tetragonal ErNbO₄ [No. 119] (-1% biaxial strain in the (001) plane) was studied in GGA-PBEsol, where its net magnetic moment μ equals 0.50 Bohr magnetons per atom.
tetragonal CePtGa₃ [No. 119] was studied in GGA-PBEsol, where its net magnetic moment μ equals 0.09 Bohr magnetons per atom.
Within LDA, tetragonal Ba₂HfRuO₆ [No. 123] (+1.6% biaxial strain in the (001) plane) (remark: not the ground state) is found to have a net magnetic moment μ of 0.00 Bohr magnetons per atom.
Within GGA-PBE, tetragonal FeMn₂CGe [No. 123] (on the lattice of FeMn2CSn) is found to have a net magnetic moment μ of 0.83 Bohr magnetons per atom.
CoMnTe2 [P-3m1] was studied in GGA-PBEsol, where its net magnetic moment μ equals 0.73 Bohr magnetons per atom.
Within optB88-vdW, tetragonal Mn₆AuGaC₂ [No. 123] (+0.5% biaxial strain in the (100) plane) is found to have a net magnetic moment μ of 1.42 Bohr magnetons per atom.
tetragonal Sr₂HfMnO₆ [No. 123] (at 5 GPa) was studied in GGA-PBEsol (remark: not the ground state), where its net magnetic moment μ equals 0.30 Bohr magnetons per atom.
Within r²SCAN, orthorhombic AgCdVO₄ [No. 62] is found to have a net magnetic moment μ of 0.00 Bohr magnetons per atom.
Fe3Co5 [Pmm2] was studied in r²SCAN, where its net magnetic moment μ equals 2.25 Bohr magnetons per atom.
Within r2SCAN+D3(BJ), triclinic H₁₂CuSnN₂O₆ [No. 2] (+1.5% biaxial strain in the (100) plane) is found to have a net magnetic moment μ of 0.05 Bohr magnetons per atom.
Within r2SCAN+rVV10, trigonal MoVSeTe₃ [No. 156] is found to have a net magnetic moment μ of 0.16 Bohr magnetons per atom.
orthorhombic CoAg₃ [No. 25] (+3% uniaxial strain along [100], other dimensions held) was studied in PW91, where its net magnetic moment μ equals 0.44 Bohr magnetons per atom.
Within GGA-PBE, trigonal LiFeS₂ [No. 164] is found to have a net magnetic moment μ of 0.25 Bohr magnetons per atom.
trigonal Nd₂O₃ [No. 164] was studied in GGA-PBE, where its net magnetic moment μ equals 1.20 Bohr magnetons per atom.
Within GGA-PBEsol, trigonal MnHgSeTe [No. 156] (remark: not the ground state) is found to have a net magnetic moment μ of 1.23 Bohr magnetons per atom.
monoclinic W₃Mo₂CrN₆ [No. 12] (-1.2% biaxial strain in the (001) plane) was studied in GGA-PBE, where its net magnetic moment μ equals 0.16 Bohr magnetons per atom.
Within PBE0, monoclinic LiFeTiO₄ [No. 5] is found to have a net magnetic moment μ of 0.00 Bohr magnetons per atom. Measurements on LiFeTiO4 (spinel, Fd-3m) find a saturation moment per atom of 0.02 μB (quenched from 1000 °C).
An atomically thin sheet of VFeBr₆ (-1.6% biaxial strain in its plane) was studied in GGA-PBEsol (remark: not the ground state), where its net magnetic moment μ equals 0.76 Bohr magnetons per atom.
Within PBE+U, BiFeO3 [P4mm] (remark: not the ground state) is found to have a net magnetic moment μ of 1.00 Bohr magnetons per atom. In the lab, BiFeO3 (perovskite) shows a saturation moment per atom of 0.01 μB (in a saturating field, 5 K, weak ferromagnetism of canted antiferromagnet, epitaxial film, SQUID magnetometry).
Within LDA, trigonal FeMoPBi [No. 156] (+2.25% shear strain between [0001] and [1-100]) is found to have a net magnetic moment μ of 0.00 Bohr magnetons per atom.
Within GGA-PBEsol, orthorhombic Fe₃Pt₄Ni₅ [No. 47] (+1.2% uniaxial strain along [001]) is found to have a net magnetic moment μ of 1.13 Bohr magnetons per atom.
monoclinic Cd₃MnFeO₅ [No. 8] was studied in PBE+U, where its net magnetic moment μ equals 0.00 Bohr magnetons per atom.
VNI [Cmmm] (at 6 GPa) was studied in HSEsol, where its net magnetic moment μ equals 0.17 Bohr magnetons per atom.
CdFeOS [R3m] (-0.5% uniaxial strain along [0001]) was studied in optB88-vdW, where its net magnetic moment μ equals 0.94 Bohr magnetons per atom.
CoPtPdAg [Pmmm] was studied in GGA-PBEsol, where its net magnetic moment μ equals 0.67 Bohr magnetons per atom.
rhombohedral Ni₃Fe [No. 166] (+0.5% biaxial strain in the (11-20) plane) was studied in GGA-PBEsol, where its net magnetic moment μ equals 1.08 Bohr magnetons per atom. In experiments on unstrained Ni3Fe (Pm-3m), the saturation moment per atom is 1.183 μB (magnetic induction).
orthorhombic Cd₂MnO₄ [No. 69] was studied in revPBE, where its net magnetic moment μ equals 0.00 Bohr magnetons per atom.
CrMnPGe [Cm] was studied in LDA (remark: doubtful), where its net magnetic moment μ equals 0.00 Bohr magnetons per atom.
monoclinic BaCoPO₅ [No. 5] was studied in r²SCAN, where its net magnetic moment μ equals 0.17 Bohr magnetons per atom.
Within LDA, tetragonal TiAu₂ [No. 139] (-0.8% biaxial strain in the (001) plane) is found to have a net magnetic moment μ of 0.00 Bohr magnetons per atom.
cubic Ni₂VSb [No. 225] was studied in GGA-PBE, where its net magnetic moment μ equals 0.41 Bohr magnetons per atom.
spinel CdCr₂S₄ was studied in HSEsol, where its net magnetic moment μ equals 0.86 Bohr magnetons per atom. Experiment gives it a saturation moment per atom of 0.86 μB (spinel).